LDA predicts that B2PSb (No. 160) (remark: without LO-TO splitting) has a maximum zone-center phonon frequency (no LO-TO splitting) of 791 cm^-1.
HSE06 predicts that Ca2GeAl (No. 63) has a calculated band gap Eg of 0.0 eV.
SOGGA predicts that Al8Ta3Y (No. 160) has an enthalpy of formation of -0.2 eV atom⁻¹.
PBEsol on HSE06 bands+SOC predicts that InAl2N3 (P-3m1) has an isotropically averaged electron mobility μe at room temperature of 466.4 cm² V⁻¹ s⁻¹, a 300 K electron mobility parallel to the basal plane of 446.7 cm² V⁻¹ s⁻¹, an electron mobility μe in the c direction at room temperature of 505.7 cm² V⁻¹ s⁻¹, an electron mobility along the stress direction at room temperature of 446.7 cm² V⁻¹ s⁻¹, a mean transverse electron mobility (⊥ to the loading axis, 300 K) of 476.2 cm² V⁻¹ s⁻¹ and an orientation-averaged mobility of holes at room temperature of 47.03 cm² V⁻¹ s⁻¹.
r²SCAN+rVV10 predicts that Ti3La4O12 (No. 148) (ε_biax = +1.5% in the (0001) plane) has a calculated smallest direct gap of 3.319 eV. Experiment gives unstrained Ti3La4O12 (R-3) a band gap of 3.9 eV (powder, diffuse reflectance).
PBEsol predicts that CuNi2Ti (No. 123) has a basal-plane ρλ of 10.44 10⁻¹⁶ Ω m² and a c-axis resistivity–mean free path product of 30.81 10⁻¹⁶ Ω m².
rMS-RPBEl gives Zr3La (No. 25) an enthalpy of formation of 0.2 eV atom⁻¹.
r2SCAN gives calcium nitride (No. 164) (ε_biax = -1.2% in the (10-10) plane) a volume per atom of 17 Å^3/atom.
GAM predicts that Li3SbSe2Te2 (No. 35) has a calculated band gap Eg of 1.0 eV.
PBEsol gives magnesium boron nitride (No. 123) (+1.2% [110]/[001] shear strain) a strain energy per atom of 0.101 meV per atom and a shear component of the stress tensor of 0.255 GPa.
rigid-ion Morse (force field) gives Ca2ZnO3 (P-3m1) a frequency of the lowest Γ-point optical mode (negative values denote imaginary frequencies) of 80.19 cm^-1.
r²SCAN+rVV10 predicts that Ag2Bi2O2SSe (P4mm) has a ρ_calc of 8.884 g/cm3, an average distance from each atom to its closest neighbor of 2.511 Å, a cell parameter a of 3.951 Å, a lattice parameter c of 9.300 Å and a mean distance between the silver site and the 8 closest atoms of 2.757 Å.